K3NaOs2O9 (P63/mmc): theory against experiment

Volume
- calculated, DFT-r2SCAN: 14.73 Å³/atom
- expt.: 14.87 Å³/atom (293 K, diffraction)